Simulation summary

GW (G₀W₀@PBE) gives beta-quartz silica (at 10 GPa) a calculated smallest direct gap of 8.752 eV. In experiments on SiO2 (P42/mnm) at ambient pressure, the optical gap is 8.75 eV (single crystal, 290 K, optical absorption threshold).
PBE gives InB$_3$P$_4$ [P$\bar{4}$3m, no. 215] (remark: doubtful) a shear modulus (Hill average) of 75.41 GPa, a Young's modulus (Hill average) of 186.2 GPa, an elastic constant C11 of 203.3 GPa, an elastic constant C12 of 73.90 GPa, an elastic constant C44 of 83.52 GPa and a Poisson's ratio (Hill average) of 0.235.
PBE predicts that PbSnSSe [Pmm2, no. 25] has an energy of formation of -0.48 eV per atom.
MACE-MPA-0 (machine-learned potential) gives MgZnGe2O6 [R3] (remark: without LO-TO splitting) a top optical phonon of 679 cm⁻¹.